First-principles data

Ni4AgCuSn2 (space group R-3m, no. 166) / DFT (PBE) / formation energy per atom -0.03 eV/atom
SrSc2HfO6 (space group Pmc2_1, no. 26) / DFT (PBEsol) / theoretical VBM–CBM gap 3.82 eV
LaSnPt2 (space group P4/mmm, no. 123) / DFT (PBE) / elastic constant C33 135.9 GPa / elastic constant C44 16.55 GPa / νH 0.400 / polycrystalline longitudinal sound velocity 3.268 km s⁻¹ / isotropic aggregate VS 1.337 km s⁻¹ / Debye temperature ΘD from the average sound velocity 161.1 K
CoGe (space group R-3m, no. 166), -0.5% biaxial strain parallel to (11-20) / rev-vdW-DF2 / magnetic moment 0.08 μB per atom
Pb3ZrTi2O9 (space group Pmm2) / HSEsol / theoretical VBM–CBM gap 3.34 eV
Ag2TaNbO6 (space group P4/mmm, no. 123) / DFT (PBE) / formation energy per atom -1.92 eV/atom
WMoSe4 (space group P-6m2), -1.2% biaxial strain in the (0001) plane / PBE+D3(BJ) / wavenumber of the lowest-lying optical phonon at the Brillouin zone centre (negative if imaginary) 29.48 1/cm / average high-frequency dielectric constant 13.70 / mean long-wavelength refractive index 3.702
NiCu (space group Pm-3m, no. 221) / revPBE (remark: doubtful) / density of states N(E) averaged over approximately EF ± 0.2 eV 1.295 states/eV per atom / spin polarization near the Fermi level -59.69 %
SrTiO3 (space group Pm-3m, no. 221), at 20 GPa / SevenNet-l3i5 (machine-learned potential) / mean atomic volume 11.2 Å³ per atom; vs experiment: SrTiO3 (Pm-3m) at ambient pressure: volume 11.91 Å³/atom (diffraction)
ZrTiS4 (space group P-3m1), +3% biaxial strain in the (0001) plane, other dimensions held / DFT-LDA / E(ε) − E(0) 17.06 meV/atom / mean biaxial stress (tension positive) 4.617 GPa
Zr3C2 (space group P63/mmc) / DFT (PBEsol) / lattice constant a 3.298 Å / c lattice constant 16.42 Å / crystallographic density Dx 6.392 g/cm3 / mean NN distance 2.258 Å / smallest first-neighbour distance of carbon 2.231 Å / d_max from C to its first coordination shell 2.365 Å
ZrMoN2 (space group P-6m2, no. 187), +0.5% biaxial strain parallel to (0001) / PET-OMAD-S (machine-learned potential) / E(ε) − E(0) 0.997 meV/atom / mean biaxial stress (tension positive) 2.504 GPa
Sm2Co2In (space group Pbam, no. 55) / DFT (PBE) / formation energy per atom -0.23 eV/atom
SnZrS4 (space group P-3m1, no. 164) / r2SCAN+D3(BJ) / mean atomic volume 22.8 Å³ per atom
KMgSb (space group P4/nmm, no. 129), same cell size and shape as KMgBi / GW (G0W0 from PBE) / theoretical VBM–CBM gap 1.75 eV
BAl3P2As2 (space group Pmm2, no. 25) / DFT (PBE) / bulk modulus B0 85 GPa